DFT results

[r2SCAN+rVV10] Ti3Fe8Pt (space group P3m1), neutral V_Ti (next to 12 Fe, 1 Pt and 3 Ti), vs. pure elements, 36 atoms/cell (remark: doubtful: it includes the strain energy of another functional's geometry): formation enthalpy = 4.06 eV
[DFT-PBEsol] Nb2Ru (space group P-3m1), (10-10) surface, 3.9 Å film: electronic density of states near the Fermi level (within about 0.2 eV) = 1.321 states/eV per atom
[DFT-PBEsol] K2CuNiF6 (space group I4/mmm), Zn substituting for Cu, 1 in 4: substitutional energy = -2.11 eV
[r2SCAN+D3(BJ)+SOC] Ba4Mg2RhCu (space group P-6m2), neutral V_Cu, vs. pure elements, 32 atoms/cell (remark: doubtful: it includes the strain energy of another functional's geometry): formation enthalpy = 0.33 eV
[DFT-HSE06] RhPt2 (space group I4/mmm), neutral V_Pt, supercell size: 27 atoms: electronic density of states near the Fermi level (within about 0.4 eV) = 1.032 states/eV per atom
[r2SCAN+rVV10] Ta3Ni4 (space group I4/mmm), (100) surface, 6.3 Å film (remark: doubtful: it includes the strain energy of another functional's geometry): surface energy γ = 3.43 J m⁻²
[DFT-r2SCAN] IrPdNi2Si2 (space group P4mm), neutral Pd_Ni, supercell size: 24 atoms: avg. 1NN radial relaxation around the defect (+ outward, − inward) = 0.056 Å, maximum change in position of a host atom = 0.072 Å
[PET-OMat-S (machine-learned potential)] InAl3P3As (space group Pmm2), neutral V_P (site 3 of 3), vs. pure elements, 64 atoms/cell: formation enthalpy = 3.86 eV
[DFT-PBEsol] Nb (space group Fd-3m): atomic volume = 18.2 Å^3/atom; vs measured: Nb (Im-3m): volume 18.56 Å³/atom (diffraction)
[PET-MAD-S 1.6 (machine-learned potential)] YZr3C2S2 (space group P3m1): VRH shear modulus G = 100.6 GPa, VRH Young's modulus = 242.8 GPa, C11 = 254.8 GPa, C12 = 65.31 GPa, C13 = 80.40 GPa, C33 = 280.4 GPa
[DFT-r2SCAN] MoVC2 (space group P-3m1): electronic density of states near the Fermi level (within about 0.2 eV) = 0.773 states/eV per atom, Fermi-surface average of v_F = 2.993 10⁵ m/s
[r2SCAN+rVV10] α-tantalum hemicarbide, Ni_Ta, on 1 of 18 sublattice sites: electronic density of states near the Fermi level (within about 0.4 eV) = 0.316 states/eV per atom